| Crystal | Space group | System | experiment | Functional | Remark | Result |
|---|---|---|---|---|---|---|
| Cu2CdHfSe4 | Aem2, no. 39 | - | - | SevenNet-0 (machine-learned potential) | - | VRH shear modulus G 8.88 GPa; Hill Young's modulus E_H 24.96 GPa; max. Γ phonon freq. (computed cell) 228.1 cm^-1; ΔE vs. I-42m order 48.14 meV per atom; ν_H 0.406; longitudinal sound velocity v_l (polycrystalline) 3.057 km/s |
| Pt3C | P6322 | - | - | PET-OMat-S (machine-learned potential) | - | bulk modulus K 234 GPa |
| Ta4Zr | I4/m, no. 87 | - | - | DFT (PBEsol) | - | computed band gap 0.00 eV |
| Li2CaMgI6 | R3, no. 146 | - | - | SevenNet-l3i5 (machine-learned potential) | - | formation energy per atom -1.35 eV atom⁻¹ |
| Zr2Pb2S7Se | Cm, no. 8 | at 4 GPa | - | DFT (r2SCAN) | - | density of states within about 0.4 eV of the Fermi energy 0.193 states/eV per atom |
| C4H5N3Se | P-1, no. 2 | at 4.5 GPa | - | rVV10 | - | average volume per atom 9.1 Å³/atom |
| C12H16Cl2CuN4O8 | P-1 | - | - | rVV10 | - | net magnetic moment μ 0.02 Bohr magnetons per atom |
| SrCaPt4Sb4 | P4mm, no. 99 | under biaxial strain of +4.5% in the (001) plane | - | DFT (PBEsol) | - | average in-plane stress (tensile positive) 3.415 GPa |
| VSn3S4Te4 | C2, no. 5 | - | - | hybrid DFT (HSE06) | - | largest local magnetic moment (spin contribution) 1.684 μB |
| C10H14O4Pt | P-1, no. 2 | at 1.5 GPa | C10H14O4Pt (P-1): a = 5.724, b = 7.075, c = 7.942 Å (single crystal, 200 K, single-crystal X-ray diffraction, on the paper's own axes) | HSE06+D3 | - | lattice parameter a 5.514 Å; b lattice parameter 6.825 Å; lattice parameter c 7.716 Å; mass per unit volume 2.645 g/cc; average nearest-neighbor distance 1.170 Å; minimum first-shell distance around H 1.078 Å |
| double perovskite Ba2FeMoO6 | Fm-3m | -1.6% biaxial strain in the (110) plane | - | DFT (r2SCAN) | - | mass per unit volume 6.746 g/cc; average nearest-neighbor distance 2.127 Å; minimum first-shell distance around Mo 1.940 Å; maximum first-shell bond length around molybdenum 1.951 Å; ε_⊥ (normal to the (110) plane) 1.145 % |
| CuCd2InS4 | Cm, no. 8 | - | - | N12 | doubtful: the gap is so narrow that the bands may be inverted | hole conductivity effective mass (directional harmonic mean) 0.328 m_e |
| HgHfO3 | R-3, no. 148 | at 6 GPa | - | DFT (r2SCAN) | - | computed lowest direct bandgap 2.245 eV |
| CS2 | Cmce, no. 64 | under biaxial strain of +4.5% in the (010) plane | - | rVV10 | - | average volume per atom 25.7 Å³/atom |
| HfFe2Al | Fm-3m, no. 225 | - | - | DFT (r2SCAN) | doubtful: the run may have ended in a false, metastable or unconverged electronic or spin state | density of states within about 0.2 eV of the Fermi energy 1.173 states/eV per atom; mean Fermi velocity ⟨v_F⟩ 2.356 10⁵ m/s; spin polarisation of the electronic states near the Fermi level -54.48 %; largest local magnetic moment (spin contribution) 2.451 μB |
| Ga2Al2AsSb3 | C2, no. 5 | - | - | DFT (r2SCAN) | - | bulk modulus K 59 GPa |
| SiSeS | P4/mbm | - | - | DFT (r2SCAN) | - | density of states within about 0.4 eV of the Fermi energy 0.164 states/eV per atom |
| Ti2Mo5Co | Pmmm, no. 47 | - | - | hybrid DFT (HSE06) | - | average volume per atom 15.0 Å³/atom |
| Sr3Ga3Ge2TaO14 | P321, no. 150 | under biaxial strain of +3% in the (0001) plane | - | DFT (LDA) | - | computed band gap 3.34 eV |
| InGa5P6 | Pmm2, no. 25 | - | - | DFT (LDA) | - | hole conductivity effective mass (directional harmonic mean) 0.223 m_e |
| ZrTeSe4 | C2/m | - | - | GW (G₀W₀@HSE06) | - | computed lowest direct bandgap 1.072 eV |
| FeCoPt6 | I4/mmm, no. 139 | - | - | DFT (PBEsol) | - | density of states within about 0.2 eV of the Fermi energy 1.084 states/eV per atom; spin polarisation of the electronic states near the Fermi level 2.76 %; largest local magnetic moment (spin contribution) 2.982 μB |
| Mg2ZrPbO6 | R3, no. 146 | same cell size and shape as Mg2ZrSnO6 | - | RS-DDH | - | computed band gap 4.26 eV |
| Li2AgAsI6 | R-3, no. 148 | at 6 GPa | - | hybrid DFT (HSE06) | - | lattice parameter a 6.885 Å; lattice parameter c 19.44 Å; mass per unit volume 5.981 g/cc; average nearest-neighbor distance 2.796 Å; minimum first-shell distance around I 2.781 Å; maximum first-shell bond length around iodine 2.899 Å |